Computed values

Formula; Space group; System; Functional; Remark; Work function [eV]; experimental value
YNi2B2C; I4/mmm; (100) slab, 5.3 Å film; DFT-PBE; -; 4.05; -
Ti2CN; C2/m; (010) surface, 4.5 Å film; DFT-r2SCAN; -; 3.74; -
CoNiSi4; C2/m; (100) slab, 18.7 Å film; DFT (LDA); -; 5.04; -
TiRu2Al; P4/mmm; (110) slab, 6.4 Å film; DFT-PBE; -; 4.68; -
ZrN; -; (10-10) film, about 8 Å thick; DFT-r2SCAN; -; 3.58; -
Ti2HfCN2; I4/mmm; (110) slab, 4.4 Å film; DFT-PBEsol; -; 2.80; -
Rh2S3; R-3c; (0001) slab, 5.3 Å film; DFT-PBEsol; -; 5.09; -
CaC2-type LaC2; -; (110) slab, 5.6 Å film; DFT-PBE; -; 2.21; -
Al2Cu; -; (001) film, about 13 Å thick ({111} on the underlying cubic axes), with Ni for the outermost Cu; optB86b-vdW; -; 4.50; -
ordered Zr0.5Ti0.5N; P-6m2; (11-20) slab, 9.1 Å film; vdW-DF-cx; -; 3.07; -
PtAgCuZn; -; (110) film, about 9 Å thick (on the ordered crystal's own axes); DFT-PBEsol; -; 4.95; -
CoCu; P-6m2; (11-20) surface, 7.5 Å film; optB86b-vdW; -; 4.60; -
TaNbP2; Imm2; (100) surface, 6.7 Å film; DFT-PBE; -; 4.67; -
rutile VO2; P42/mnm; (100) surface, 6.8 Å film; DFT-PBEsol; -; 5.68; VO2 (P21/c): work function 4.81 eV
NaYAgIn; -; (110) film, about 8 Å thick, with Tl for the outermost In; DFT-PBEsol; -; 3.42; -
LaO; Fm-3m; (110) slab, 5.4 Å film; DFT-PBEsol; -; 2.57; -
ordered TiSi0.5Ge0.5; P-6m2; (010) slab, 7.0 Å film; DFT-r2SCAN; -; 3.42; -
Cu2HfP2; P-3m1; (0001) surface, 6.1 Å film; DFT-r2SCAN; doubtful; 4.12; -
ordered Hf0.25Ti0.75N; P4/mmm; (110) slab, 4.3 Å film; DFT-PBE; -; 2.80; -
YB12; Fm-3m; (001) slab, 3.7 Å film; DFT-r2SCAN; -; 5.98; YB12 (Fm-3m): work function 4.6 eV
LaPdGa3; I-4m2; (100) slab, 6.3 Å film; DFT (LDA); -; 3.89; -
TaWC; P3m1; (11-20) slab, 4.6 Å film; DFT-PBE; -; 3.47; -
Li2VO2F; C2/m; (100) surface, 8.8 Å film; r²SCAN+D3(BJ); -; 3.00; -
NiCu2; Immm; (100) surface, 3.7 Å film; DFT-PBEsol; -; 4.59; -
Ag2In; R3m; (11-20) surface, 6.1 Å film; DFT-PBE; -; 4.07; -
hcp Gd; P63/mmc; (0001) slab, 5.8 Å film; DFT-r2SCAN; -; 3.60; work function 3.3 eV ((0001) face)
GeBiTe2; R-3m; (11-20) slab, 4.1 Å film; BLYP; -; 3.74; -
ordered PtGe0.5Si0.5; P21/m; (010) slab, 5.5 Å film; DFT-PBEsol; -; 4.83; -
PtTe; R-3m; sheet, 2 layers; DFT-r2SCAN; -; 4.72; -
HfSnS2Se2; Pm; sheet, 2 layers; DFT (LDA); doubtful; 6.17; -
NbC; F-43m; (110) surface, 8.6 Å film; DFT (LDA); -; 4.03; NbC (Fm-3m): work function 4.1 eV
NiS; Fm-3m; (001) slab, 14.0 Å film; DFT-PBE; -; 5.18; -